## PdGeS$_4$ (P-1)
PET-OMAD-S+D3(BJ) (machine-learned potential) results
maximum zone-centre vibrational frequency of the computational cell: 353.7 cm^-1

## Ag$_2$TlPO$_4$ (I-42m), keeping the Na$_2$TlPO$_4$ lattice
HLE16 results
calculated energy gap: 3.87 eV

## CoSb$_2$ (cobalt diantimonide) (I4/mcm)
HSEsol results
mean atomic volume: 18.1 Å3/atom

## YGaH6 (R-3m)
HSE06 results
remark: without LO-TO splitting
highest Γ-point phonon frequency: 1642 cm^-1

## BaPt (R-3m)
r²SCAN results
density: 7.208 g/cm3
average nearest-neighbor distance: 2.978 angstrom
unit cell dimension a: 4.559 angstrom
c-axis length: 25.52 angstrom
mean Pt-site bond distance (CN = 3): 2.632 angstrom

## Nb$_4$N$_5$ (I4/m), -0.75% uniaxial deformation along [100]
PBEsol results
mean atomic volume: 11.0 Å3/atom
measured: unstrained Nb4N5 (I4/m): volume 11.28 Å³/atom (diffraction)

## quaternary Heusler MnCoNiSn (F-43m)
r²SCAN+rVV10 results
calculated energy gap: 0.00 eV

## Cd$_6$S$_3$Se$_2$Te (P-4m2)
B1WC results
calculated energy gap: 1.29 eV

## RuIn$_3$ (P4$_2$/mnm), shear strain of +1.2% between the [001] and [110] directions
r²SCAN results
energy relative to the unstrained structure: 0.665 meV per atom
stress in shear: 0.790 GPa

## BaSrCaAs$_2$ (Cmc2$_1$)
PBEsol results
reciprocal of the direction-averaged inverse hole effective mass: 0.522 m0
VRH shear modulus G: 17.70 GPa
VRH-averaged elastic modulus E: 44.92 GPa
ν$_H$: 0.269
polycrystalline P-wave velocity: 3.636 km s⁻¹

## LaAgPt$_2$Al$_2$ (Cccm)
r²SCAN+SOC results
mean atomic volume: 18.8 Å3/atom

## HgCd$_4$STe$_4$ (R3m)
r²SCAN results
remark: without LO-TO splitting
highest Γ-point phonon frequency: 265 cm^-1

## NaN3 (I4/mcm)
PBEsol results
compression modulus: 32 GPa
measured: NaN3 (C2/m): bulk modulus 17.56 GPa (equation of state)

## In$_5$GaN$_6$ (P31m)
GW (G0W0 from HSE06) results
calculated minimum direct band gap: 0.854 eV

## YbPdAg$_4$ (F-43m)
MACE-MPA-0 (machine-learned potential) results
remark: without LO-TO splitting
highest Γ-point phonon frequency: 239 cm^-1

## LaScCN2O2 (P3m1)
SevenNet-l3i5 (machine-learned potential) results
remark: without LO-TO splitting
highest Γ-point phonon frequency: 2192 cm^-1

## CoNi$_3$Cu$_2$ (P3m1)
LDA results
remark: doubtful: it includes the strain energy of another functional's geometry
formation enthalpy: 0.02 eV/atom

## Sr$_2$FeAgO$_6$ (R-3)
AM05 results
density of electronic states g(E) within roughly 0.2 eV on either side of the Fermi level: 0.388 states/eV per atom
spin polarization ratio near the Fermi energy: -15.47 %
maximum local spin moment: 2.466 μ_B

## YRh$_2$GeAs (I4mm)
HSE06 results
density of electronic states g(E) within roughly 0.2 eV on either side of the Fermi level: 0.362 states/eV per atom
VRH shear modulus G: 73.39 GPa
VRH-averaged elastic modulus E: 189.9 GPa
C$_{11}$: 241.0 GPa
C$_{12}$: 100.8 GPa
C$_{13}$: 112.9 GPa

## SrZn2O3 (Immm)
r²SCAN+D4 results
static k value: 20.7

## CsRbLi$_3$I$_5$ (Cm)
HSE06 results
calculated energy gap: 4.85 eV

## GaAl$_5$SbAs$_5$ (P3m1)
SevenNet-l3i5 (machine-learned potential) results
mean atomic volume: 24.7 Å3/atom

## CdSc$_3$Ag$_2$ (P4/mmm)
OFR2 results
density of electronic states g(E) within roughly 0.2 eV on either side of the Fermi level: 0.729 states/eV per atom

## SnSi$_4$Ge (Cm)
PBEsol results
mean atomic volume: 22.5 Å3/atom

## Ti$_2$TaAlC$_2$ (P6$_3$mc)
HSE06 results
mean atomic volume: 12.7 Å3/atom

## Sr$_2$In$_2$PAs (P-6m2)
HSE06 results
mean atomic volume: 28.8 Å3/atom

## InGa5N4As2 (P1)
PBEsol results
density of electronic states g(E) within roughly 0.4 eV on either side of the Fermi level: 0.048 states/eV per atom
VRH shear modulus G: 63.01 GPa
VRH-averaged elastic modulus E: 161.3 GPa
maximum zone-centre vibrational frequency of the computational cell: 592.0 cm^-1
ΔE$_{mix}$ vs. Imm2 In$_3$N$_2$As and Imm2 Ga$_3$N$_2$As: 3.554 meV per atom
ν$_H$: 0.280

## CaZn$_3$Se$_3$Te (R3m)
DSH results
calculated minimum direct band gap: 2.340 eV

## CuC$_4$N$_2$H$_4$Cl$_2$ (C2/m)
rVV10 results
mean atomic volume: 11.5 Å3/atom
measured: volume 11.66 Å³/atom (293 K, diffraction)

## L12 FePt$_3$
HSE06 results
remark: not the ground state
lowest zone-centre optic mode frequency (negative when imaginary): 114.5 cm^-1

## In$_4$BP$_5$ (I-4m2)
r²SCAN+rVV10 results
remark: doubtful: it includes the strain energy of another functional's geometry
formation enthalpy: -0.13 eV/atom

## Y$_3$ZnCu$_2$ (P4/mmm)
HSE06 results
lowest zone-centre optic mode frequency (negative when imaginary): 71.48 cm^-1